Calculated properties

Task: estimate the GGA-PBEsol result for hexagonal LiI.
Answer: ρ_calc 3.495 g cm⁻³, average nearest-neighbor distance 2.743 angstrom, a-axis length 4.496 angstrom, length of lattice vector c 7.267 angstrom and shortest Li–X distance (X any atom) 2.743 angstrom
In experiments on LiI (B1, Fm-3m), the density is 4.06 g/cm³. In experiments on LiI (P63mc), a = 4.514, c = 7.311 Å (film, X-ray diffraction).

Q: What does GGA-PBEsol give for La2Se3 (space group P-3m1)?
A: The ρ_calc is 5.922 g cm⁻³, the average nearest-neighbor distance is 2.971 angstrom, the a-axis length is 4.821 angstrom, the length of lattice vector c is 7.172 angstrom and the mean radius of the first coordination shell around the selenium site is 3.064 angstrom.
Experiment gives La2Se3 (I-43d) a density of 6.32 g/cm³.

Task: estimate the GGA-PBEsol result for Ca3Ga3Sn2GeH3 (space group R3).
Answer: ρ_calc 4.750 g cm⁻³, average nearest-neighbor distance 2.112 angstrom, a-axis length 7.371 angstrom, length of lattice vector c 14.32 angstrom, average distance from Ge to its 3 nearest neighbors 2.460 angstrom and average distance from Sn to its 3 nearest neighbors 2.630 angstrom

Q: What does r²SCAN give for AuGa (space group P4/nmm)?
A: The ρ_calc is 12.61 g cm⁻³, the average nearest-neighbor distance is 2.579 angstrom, the a-axis length is 3.668 angstrom, the length of lattice vector c is 5.221 angstrom and the average distance from the Ga site to its 14 nearest neighbors is 3.092 angstrom.

Task: estimate the GGA-PBEsol result for Ti3YN4 (space group Pm-3m).
Answer: ρ_calc 5.668 g cm⁻³, average nearest-neighbor distance 2.194 angstrom, a-axis length 4.389 angstrom, average distance from Y to its 6 nearest neighbors 2.194 angstrom and average distance from Ti to its 6 nearest neighbors 2.194 angstrom

Task: estimate the GGA-PBEsol result for CuTi (space group P3m1).
Answer: ρ_calc 6.549 g cm⁻³, average nearest-neighbor distance 2.598 angstrom, a-axis length 2.763 angstrom and average distance from the Ti site to its 12 nearest neighbors 2.750 angstrom
In the lab, CuTi (amorphous) shows a density of 6.25 g/cm³.

Q: What does GGA-PBEsol give for BN (space group F-43m)?
A: The ρ_calc is 3.510 g cm⁻³, the average nearest-neighbor distance is 1.562 angstrom, the a-axis length is 3.608 angstrom and the average distance from the N site to its 4 nearest neighbors is 1.562 angstrom.
In the lab, it shows a density of 3.5 g/cm³ (cubic (zincblende), X-ray lattice constant) and a = 3.62 Å (cubic).

Task: estimate the GGA-PBEsol result for AlAg (space group P-3m1).
Answer: ρ_calc 6.861 g cm⁻³, average nearest-neighbor distance 2.729 angstrom, a-axis length 2.918 angstrom, length of lattice vector c 8.850 angstrom and average distance from the Ag site to its 12 nearest neighbors 2.867 angstrom

Task: estimate the GGA-PBEsol result for xenotime YPO4 (space group I41/amd).
Answer: ρ_calc 4.292 g cm⁻³, average nearest-neighbor distance 1.673 angstrom, a-axis length 6.883 angstrom, length of lattice vector c 6.006 angstrom and average distance from Y to its 8 nearest neighbors 2.332 angstrom
In the lab, it shows a density of 4.307 g/cm³ (xenotime (zircon type), 299 K, X-ray diffraction) and a = 6.895, c = 6.028 Å (diffraction).

Task: estimate the GGA-PBEsol result for fcc Cu.
Answer: ρ_calc 9.347 g cm⁻³, average nearest-neighbor distance 2.518 angstrom, a-axis length 3.561 angstrom and average distance from the Cu site to its 12 nearest neighbors 2.518 angstrom
Experiment gives it a density of 8960 kg/m³ (at STP) and a = 3.61 Å (fcc, 298 K).

Task: estimate the r²SCAN result for ordered Ba0.375Sr0.625 (space group I4/mmm).
Answer: ρ_calc 2.915 g cm⁻³, average nearest-neighbor distance 4.391 angstrom, a-axis length 8.782 angstrom, length of lattice vector c 12.56 angstrom, average distance from Sr to its 12 nearest neighbors 4.407 angstrom and average distance from Ba to its 12 nearest neighbors 4.407 angstrom

Task: estimate the r²SCAN result for VCu3Se4 (space group I-43m) (remark: doubtful).
Answer: ρ_calc 6.425 g cm⁻³

Q: What does GGA-PBEsol give for MoHfN2 (space group P-6m2)?
A: The ρ_calc is 11.88 g cm⁻³, the average nearest-neighbor distance is 2.180 angstrom, the a-axis length is 2.975 angstrom, the length of lattice vector c is 5.514 angstrom and the average distance from the Mo site to its 6 nearest neighbors is 2.156 angstrom.

Task: estimate the r²SCAN result for ZnHgAs (space group F-43m).
Answer: ρ_calc 8.375 g cm⁻³, average nearest-neighbor distance 2.800 angstrom, a-axis length 6.466 angstrom and average distance from the Hg site to its 4 nearest neighbors 2.800 angstrom

Q: What does GGA-PBEsol give for Cd2ZnBa3 (space group P-3m1)?
A: The ρ_calc is 5.626 g cm⁻³, the average nearest-neighbor distance is 3.535 angstrom, the a-axis length is 5.804 angstrom, the length of lattice vector c is 7.104 angstrom, the average distance from Cd to its 8 nearest neighbors is 3.562 angstrom and the average distance from Zn to its 8 nearest neighbors is 3.538 angstrom.

Task: estimate the GGA-PBEsol result for MgCaO2 (space group P4/mmm).
Answer: ρ_calc 3.407 g cm⁻³, average nearest-neighbor distance 2.271 angstrom, average distance from Ca to its 6 nearest neighbors 2.273 angstrom and average distance from Mg to its 6 nearest neighbors 2.273 angstrom